GeLa2MgO6 [P4/mmm] was studied in SevenNet-l3i5 (machine-learned potential) (remark: without LO-TO splitting), where its top zone-centre optical mode equals 702 1/cm.
Within GGA-PBEsol, Ag2HgSiTe4 [I-42m] (remark: without LO-TO splitting) is found to have a top zone-centre optical mode of 341 1/cm.
CdF4Sr [P4/mmm] was studied in WC (remark: without LO-TO splitting), where its top zone-centre optical mode equals 382 1/cm.
Within GGA-PBEsol, C [Fd-3m] (-1.5% biaxial strain in the (001) plane) (remark: without LO-TO splitting) is found to have a top zone-centre optical mode of 1344 1/cm. In the lab, unstrained C (diamond, Fd-3m) shows a highest zone-centre phonon of 1332 cm⁻¹ (single crystal, T2g, Raman).
Within PET-OMat-S (machine-learned potential), a two-dimensional crystal of molybdenum disulfide (+3.6% biaxial strain in its plane) (remark: without LO-TO splitting) is found to have a top zone-centre optical mode of 442 1/cm.
Within PET-OMat-S (machine-learned potential), cubic tin telluride (+2.25% biaxial strain in the (0001) plane, other dimensions held) (remark: without LO-TO splitting) is found to have a top zone-centre optical mode of 72 1/cm. When unstrained SnTe (rock salt, Fm-3m) is measured, the zone-centre TO phonon is 3.2 meV (4 K).
Within GGA-PBEsol, wurtzite indium nitride [P63mc] (-1.5% biaxial strain in the (11-20) plane) (remark: without LO-TO splitting) is found to have a top zone-centre optical mode of 570 1/cm. When InN (F-43m) is measured, the highest zone-centre phonon is 457 cm⁻¹ (film, Raman scattering).
Within SevenNet-0 (machine-learned potential), CoO3Zr [R3c] (remark: without LO-TO splitting) is found to have a top zone-centre optical mode of 684 1/cm.
Co2Mn2Ni3Pd [Pmm2] was studied in PET-OMat-S (machine-learned potential) (remark: without LO-TO splitting), where its top zone-centre optical mode equals 273 1/cm.
Within GGA-PBEsol, MgPbO2 [P4/nmm] (remark: without LO-TO splitting) is found to have a top zone-centre optical mode of 644 1/cm.
Ga2NiZn [P-3m1] was studied in PET-MAD-S 1.6 (machine-learned potential) (remark: without LO-TO splitting), where its top zone-centre optical mode equals 297 1/cm.
Within PET-OMat-S (machine-learned potential), CuNb [P-6m2] (remark: without LO-TO splitting) is found to have a top zone-centre optical mode of 223 1/cm.
Within PET-OMat-S (machine-learned potential), rubidium nickel chloride [P63/mmc] (-2% biaxial strain in the (0001) plane) (remark: without LO-TO splitting) is found to have a top zone-centre optical mode of 276 1/cm.
Within MACE-MPA-0 (machine-learned potential), MgS3Se3Zn5 [Pm] (remark: without LO-TO splitting) is found to have a top zone-centre optical mode of 336 1/cm.
magnesium titanate [R3m] was studied in MACE-MPA-0 (machine-learned potential) (remark: without LO-TO splitting), where its top zone-centre optical mode equals 707 1/cm. In experiments on MgTiO3 (R-3), the highest zone-centre phonon is 714 cm⁻¹ (powder, 293 K, Raman spectroscopy).
lanthanum hexaboride [Pm-3m] (at 10 GPa) was studied in GGA-PBEsol (remark: without LO-TO splitting), where its top zone-centre optical mode equals 1386 1/cm. Experiment gives LaB6 (Pm-3m) at ambient pressure a highest zone-centre phonon of 1256 cm⁻¹ (single crystal, A1g mode, highest of the Raman-active modes, Raman scattering).
nickel disilicide [Fm-3m] (-0.75% uniaxial strain along [110]) was studied in MACE-MPA-0 (machine-learned potential) (remark: without LO-TO splitting), where its top zone-centre optical mode equals 275 1/cm.
Within PET-OMat-S (machine-learned potential), Al5As7GaIn [Cm] (remark: without LO-TO splitting) is found to have a top zone-centre optical mode of 357 1/cm.
Within PET-OMat-S (machine-learned potential), Mg2HgZnTe4 [Cm] (remark: without LO-TO splitting) is found to have a top zone-centre optical mode of 255 1/cm.
Within GGA-PBEsol, wurtzite LiBr [P63mc] (remark: without LO-TO splitting) is found to have a top zone-centre optical mode of 335 1/cm. Experimentally, LiBr (Fm-3m) has a highest zone-centre phonon of 170 cm⁻¹ (film, far-infrared transmission).
Within PET-OMAD-S (machine-learned potential), BrCs2I5Zr [I4mm] (remark: without LO-TO splitting) is found to have a top zone-centre optical mode of 214 1/cm.
Within GGA-PBE, Ga2AlAs3 [Imm2] (-0.8% uniaxial strain along [010]) (remark: without LO-TO splitting) is found to have a top zone-centre optical mode of 348 1/cm.
Cu3Ga [Pm-3m] was studied in GGA-PBEsol (remark: without LO-TO splitting), where its top zone-centre optical mode equals 235 1/cm.
Within GGA-PBE, GeIn2O7Si [Cm] (-0.75% biaxial strain in the (100) plane) (remark: without LO-TO splitting) is found to have a top zone-centre optical mode of 1040 1/cm.
Within GFN1-xTB (tight binding), Al5As6In [Pmm2] (remark: without LO-TO splitting) is found to have a top zone-centre optical mode of 372 1/cm.
P2RuTa [Pmm2] was studied in PET-MAD-S 1.6 (machine-learned potential) (remark: without LO-TO splitting), where its top zone-centre optical mode equals 382 1/cm.
Within MACE-MPA-0 (machine-learned potential), MoSi8Ta2W [C222] (remark: without LO-TO splitting) is found to have a top zone-centre optical mode of 371 1/cm.
Zn3SSeTe [Imm2] was studied in PET-OMat-S (machine-learned potential) (remark: without LO-TO splitting), where its top zone-centre optical mode equals 266 1/cm.
Within GGA-PBEsol, BaHf2O6Sr [R3m] (remark: without LO-TO splitting) is found to have a top zone-centre optical mode of 837 1/cm.
Within PET-OMAD-S (machine-learned potential), Al5Ta3 [P4/mmm] (remark: without LO-TO splitting) is found to have a top zone-centre optical mode of 323 1/cm.
Within GGA-PBEsol, Al3As2Sb [Imm2] (+2% biaxial strain in the (001) plane, other dimensions held) (remark: without LO-TO splitting) is found to have a top zone-centre optical mode of 333 1/cm.
Al4As3P [Cm] was studied in GGA-PBE (remark: without LO-TO splitting), where its top zone-centre optical mode equals 401 1/cm.